{"compound": "otavite (cadmium carbonate)", "method": "r2SCAN", "cell length a [Å]": 4.964, "c-axis lattice parameter [Å]": 16.28, "D_calc [g/cm³]": 4.944, "mean NN distance [Å]": 1.494, "observed": "a = 4.92, c = 16.296 Å (X-ray powder diffraction), density 5.024 g/cm³ (otavite, from X-ray cell)"}
{"compound": "kotulskite (palladium monotelluride)", "system": "biaxial ε∥ = +1.5%, (0001) plane", "method": "MACE-MPA-0 (machine-learned potential)", "ΔE vs. the undeformed cell [meV/atom]": 3.478, "avg. in-plane stress (+ = tension) [GPa]": 1.714}
{"compound": "Hf2Ni", "space_group": "I4/mcm", "method": "PBEsol", "product of resistivity and electron mean free path along the c direction [10⁻¹⁶ Ω m²]": 19.91}
{"compound": "CdO4Sr3", "space_group": "Pm-3m", "method": "PBEsol", "D_calc [g/cm³]": 5.718, "mean NN distance [Å]": 2.517, "cell length a [Å]": 5.034, "average distance from Cd to its 6 nearest neighbors [Å]": 2.517, "average distance from Sr to its 6 nearest neighbors [Å]": 2.517}
{"compound": "potassium tetrafluoroargentate(III)", "space_group": "I4/mcm", "method": "PBEsol", "bulk modulus K [GPa]": 26}
{"compound": "pyrite-type rhodium diselenide", "space_group": "Pa-3", "method": "PBEsol", "Poisson's ratio (Hill)": 0.308, "vL (polycrystal) [km s⁻¹]": 5.185, "polycrystalline transverse sound velocity [km s⁻¹]": 2.729, "θD^el [K]": 347.2}
{"compound": "MoW", "space_group": "P4/nmm", "method": "LDA", "remark": "doubtful", "average Fermi velocity [10⁵ m/s]": 5.108}
{"compound": "half-Heusler AlLiSi", "method": "rSCAN", "heat of formation [eV atom⁻¹]": -0.27}